Crystal, Space group, System, Functional, Remark, Result, measured
Ti3SrBa2O9, P4/mmm, uniaxial [001] strain of +0.5%, DFT-PBE, -, lattice constant a 3.987 Å; lattice constant c 12.04 Å; density 5.640 g/cm³; mean distance to the nearest neighbour 2.152 Å; shortest distance from O to its first shell of neighbours 1.954 Å; longest distance from O to its first shell of neighbours 2.036 Å, -
AuTe2I, Pmma, -2.4% (001) biaxial strain, DFT-r2SCAN, -, lattice constant a 12.67 Å; lattice constant b 3.996 Å; lattice constant c 4.926 Å; density 7.708 g/cm³; mean distance to the nearest neighbour 2.864 Å; shortest distance from I to its first shell of neighbours 3.358 Å, "AuTe2I (Pmma): a = 12.579, b = 4.056, c = 4.741 Å (diffraction, on the paper's own axes)"
NiMo3Ti2, Cm, at 6 gigapascals, DFT-PBE, -, lattice constant a 9.165 Å; lattice constant b 2.626 Å; lattice constant c 8.385 Å; density 8.245 g/cm³; mean distance to the nearest neighbour 2.604 Å; shortest distance from Mo to its first shell of neighbours 2.571 Å, -
defect chalcopyrite HgGa2S4, I-4, +0.5% biaxial strain in the (001) plane, DFT-PBEsol, -, lattice constant a 5.538 Å; lattice constant c 10.18 Å; density 4.983 g/cm³; mean distance to the nearest neighbour 2.324 Å; shortest distance from Ga to its first shell of neighbours 2.287 Å; longest distance from Ga to its first shell of neighbours 2.287 Å, "unstrained HgGa2S4 (I-4): a = 5.506, c = 10.299 Å; unstrained HgGa2S4 (defect chalcopyrite, I-4): density 5 g/cm³"
Fe4MnNb, P-6m2, +2% (0001) biaxial strain, DFT-PBE, -, lattice constant a 4.850 Å; lattice constant c 7.706 Å; density 7.852 g/cm³; mean distance to the nearest neighbour 2.509 Å; shortest distance from Mn to its first shell of neighbours 2.780 Å; longest distance from Mn to its first shell of neighbours 2.949 Å, -
PrMnCo, Ima2, +2.4% biaxial strain in the (001) plane, DFT-PBE, -, lattice constant a 5.468 Å; lattice constant b 7.523 Å; lattice constant c 4.668 Å; density 8.814 g/cm³; mean distance to the nearest neighbour 2.594 Å; shortest distance from Mn to its first shell of neighbours 2.333 Å, -
BaCaVO4, I4mm, -, DFT-PBEsol, -, lattice constant a 3.811 Å; lattice constant c 12.70 Å; density 5.265 g/cm³; mean distance to the nearest neighbour 2.099 Å; shortest distance from Ca to its first shell of neighbours 2.529 Å; longest distance from Ca to its first shell of neighbours 2.702 Å, -
FeK2Ge2O6, C2221, -, PBE+U, -, lattice constant a 6.637 Å; lattice constant b 10.27 Å; lattice constant c 10.85 Å, -
Mn3W3B4, Amm2, -, DFT-PBEsol, -, lattice constant a 3.142 Å; lattice constant b 8.032 Å; lattice constant c 7.915 Å; density 12.63 g/cm³; mean distance to the nearest neighbour 2.090 Å; shortest distance from W to its first shell of neighbours 2.299 Å, -
Zn3Ni2Ge, Fd-3m, -, DFT-PBE, -, lattice constant a 10.89 Å, "a = 10.881 Å (Ni2SiZn3 type, X-ray diffraction)"
Ti2NbTa2C5, C2/m, +2.25% biaxial strain in the (100) plane, DFT-PBE, -, lattice constant a 10.33 Å; lattice constant b 3.205 Å; lattice constant c 7.838 Å; density 9.051 g/cm³; mean distance to the nearest neighbour 2.184 Å; shortest distance from C to its first shell of neighbours 2.165 Å, -
high quartz (SiO2), -, -, DFT-PBEsol, -, lattice constant a 5.083 Å; lattice constant c 5.562 Å; density 2.405 g/cm³; mean distance to the nearest neighbour 1.616 Å, "a = 5.01, c = 5.446 Å (β-quartz), density 2.53 g/cm³ (β-quartz, high-temperature phase)"
VPtTe4, P2/m, -, PBE+D3(BJ), -, lattice constant a 5.636 Å; lattice constant b 3.839 Å; lattice constant c 6.849 Å; density 8.477 g/cm³; mean distance to the nearest neighbour 2.694 Å; β of the conventional cell 90.72 °, -
Cu2CaSi2, I4/mmm, at 2 gigapascals, DFT (LDA), -, lattice constant a 3.947 Å; lattice constant c 9.675 Å; density 4.921 g/cm³; mean distance to the nearest neighbour 2.473 Å; shortest distance from Ca to its first shell of neighbours 3.025 Å; longest distance from Ca to its first shell of neighbours 3.122 Å, "Cu2CaSi2 (ThCr2Si2 type, I4/mmm) at ambient pressure: a = 4.04, c = 10 Å"
ordered Ni2Ge0.25Si0.75, Pm, uniaxial [001] strain of -3.6%, DFT-PBE, -, lattice constant a 5.223 Å; lattice constant b 3.765 Å; lattice constant c 6.865 Å; density 7.706 g/cm³; mean distance to the nearest neighbour 2.290 Å; shortest distance from Ni to its first shell of neighbours 2.229 Å, -
SnCuCeH, P-3m1, -, DFT-PBE, -, lattice constant a 4.388 Å; lattice constant c 8.597 Å; density 7.491 g/cm³; mean distance to the nearest neighbour 2.192 Å, -
Se5S, P1, uniaxial [001] strain of +1%, r2SCAN+D3(BJ), doubtful, lattice constant a 4.269 Å, -
AlGeSiO6, P2, +1.6% biaxial strain in the (001) plane, DFT (LDA), -, lattice constant a 5.283 Å; lattice constant b 6.015 Å; lattice constant c 5.154 Å; density 2.594 g/cm³; mean distance to the nearest neighbour 1.666 Å; shortest distance from Ge to its first shell of neighbours 1.727 Å, -
Mn6VLuO12, C2/m, -, PBE+U, -, lattice constant a 10.81 Å; lattice constant b 7.161 Å; lattice constant c 7.709 Å; β of the conventional cell 134.0 °, -
Pb2SnSeTe2, P-3m1, uniaxial [11-20] strain of +1.2%, DFT-r2SCAN, -, lattice constant a 4.505 Å; lattice constant c 10.96 Å; density 7.422 g/cm³; mean distance to the nearest neighbour 3.143 Å; shortest distance from Pb to its first shell of neighbours 3.106 Å; longest distance from Pb to its first shell of neighbours 3.260 Å, -
FeScGe, P-62m, uniaxial [0001] strain of +0.8%, DFT-PBE, -, lattice constant a 6.466 Å; lattice constant c 3.997 Å; density 5.970 g/cm³; mean distance to the nearest neighbour 2.586 Å; shortest distance from Fe to its first shell of neighbours 2.477 Å; longest distance from Fe to its first shell of neighbours 2.572 Å, unstrained FeScGe (P-62m): a = 6.547 Å
CrSmS3, Pnma, -, DFT-PBE, -, lattice constant a 7.603 Å; lattice constant b 3.742 Å; lattice constant c 13.08 Å, "a = 7.64, b = 3.74, c = 12.97 Å (on the paper's own axes)"
Na2MgZnAs2, P-4m2, -1% biaxial strain in the (001) plane, DFT-PBEsol, -, lattice constant a 4.180 Å; lattice constant c 7.150 Å; density 3.795 g/cm³; mean distance to the nearest neighbour 2.748 Å; shortest distance from Zn to its first shell of neighbours 2.617 Å; longest distance from Zn to its first shell of neighbours 2.617 Å, -
R-Nb2O5, -, -, DFT-PBEsol, -, lattice constant a 12.87 Å; lattice constant b 3.822 Å; lattice constant c 3.957 Å; density 4.535 g/cm³; mean distance to the nearest neighbour 1.860 Å; β of the conventional cell 90.65 °, Nb2O5 (phase not stated): density 4.47 g/cm³ (theoretical (fully dense))